Simulation summary

According to PBEsol, IrCoCu2Al6 (P-3m1) (P-3m1 order with 0% unlike pairs) has an E_f of -0.49 eV per atom.
According to r2SCAN+rVV10, rhombohedral SnHgS₂ (R3̄m) (1.5 GPa) has a calculated electronic band gap of 0.00 eV.
At the r²SCAN level, orthorhombic VRh (Cmmm) (-1.5% [010] uniaxial strain) shows an electronic DOS in a window of about ±0.2 eV centered on the Fermi energy of 0.634 states/eV per atom, a Fermi-surface average of v_F of 3.017 10⁵ m/s, a strain energy of 2.579 meV/atom and a stress along the uniaxial loading direction (positive for tension) of -3.780 GPa.
According to PET-OMat-S (machine-learned potential), orthorhombic TaNbCr₂Mo₂ (Imm2) has an E_f of 0.01 eV per atom.
According to r2SCANh, trigonal Zn₃Al₃Si₂TaO₁₄ (P321) has a calculated electronic band gap of 4.87 eV.
At the PET-OMat-S (machine-learned potential) level, orthorhombic nickel tantalate (Cmmm) (remark: not the ground state) shows a lowest ω_opt(Γ) (< 0 if imaginary) of 29.18 cm⁻¹.
According to PBEsol, tetragonal Co₂CuIn (P4/mmm) (remark: doubtful: it relaxed to a cell whose proportions differ from the given one's by over 8%) has an electronic DOS in a window of about ±0.2 eV centered on the Fermi energy of 1.492 states/eV per atom, a Fermi-surface average of v_F of 1.770 10⁵ m/s, a spin polarization near the Fermi level of -76.11 % and a highest spin magnetic moment among all atomic sites of 1.171 Bohr magnetons.
At the r2SCAN+D3(BJ) level, triclinic C₆H₁₁NO₂ (P1̄) (+0.5% [010] uniaxial strain) shows a maximum distance from O to its first-shell neighbors of 1.266 angstrom.
At the PET-MAD-S 1.6+D3(BJ) (machine-learned potential) level, hexagonal RbNaSc₂S₄ (P6̄m2) shows a lowest ω_opt(Γ) (< 0 if imaginary) of 56.23 cm⁻¹.
At the r²SCAN level, trigonal Cd₅HgS₃Se₃ (P3m1) shows an E_f of -0.67 eV per atom.
At the SOGGA level, hexagonal SrTaB₄ (P6/mmm) shows an E_f of -0.46 eV per atom.
At the PBEsol level, trigonal PbMn₂Cl₆ (P3̄1m) (+2% [0001] uniaxial strain) shows a net magnetic moment μ of 1.11 Bohr magnetons per atom.
According to OFR2, Zr3Ti3Ir2 (R32) (remark: doubtful: it includes the strain energy of another functional's geometry) has an E_f of -0.48 eV per atom.
According to rVV10+SOC, tetragonal WCo₃ (P4/mmm) has a net magnetic moment μ of 0.86 Bohr magnetons per atom.
According to revTPSS, tetragonal Mn₂Ga₅ (P4/mbm) has a net magnetic moment μ of 0.63 Bohr magnetons per atom. Experiment gives Mn2Ga5 (P4/mbm) a saturation moment per atom of 0.3871 μB (magnetisation measurement).
According to HSE06, orthorhombic Hf₃ZrAs₄O₂ (Amm2) has a calculated electronic band gap of 0.00 eV.
At the HSE06+D3(BJ) level, monoclinic C₁₄H₁₀N₂ (P2₁/c) (2 GPa) shows a lowest ω_opt(Γ) (< 0 if imaginary) of 67.12 cm⁻¹.
At the HSE06 level, trigonal VSn₂PtS₈ (P3̄m1) shows a net magnetic moment μ of 0.08 Bohr magnetons per atom.
According to PBEsol, hexagonal LuAgSi (P6̄2m) has an electronic DOS in a window of about ±0.2 eV centered on the Fermi energy of 0.154 states/eV per atom.
At the PBEsol level, monoclinic TiWO₅ (C2/c) shows a volume of 14.7 Å³ per atom.
According to MGGAC, tetragonal Bi₃O₄At (P4/mmm) has a strong-absorption onset (α = 10 μm⁻¹) of 2.940 eV, a reflectivity R(λ = 589 nm) of 24.09 %, a refractive index at 589 nm of 2.918, an extinction coefficient k at 589 nm of 0.162, a refractive index at 193 nm of 1.958 and an extinction coefficient k at 193 nm of 1.729.
According to LDA, γ′-trinickel aluminide (Pm3̄m) (+1.6% [111] uniaxial strain) has a volume of 10.7 Å³ per atom.
According to HLE16, trigonal ZrTi₂Pt₃Si₃ (P3m1) (ε_biax = +2% in the (0001) plane, all other strains zero) has an electron effective mass m* of 0.49 m_0.
At the OFR2 level, tetragonal Mo₃Cr₂ (P4/mmm) (+2.4% [001] uniaxial strain) shows a volume of 13.9 Å³ per atom.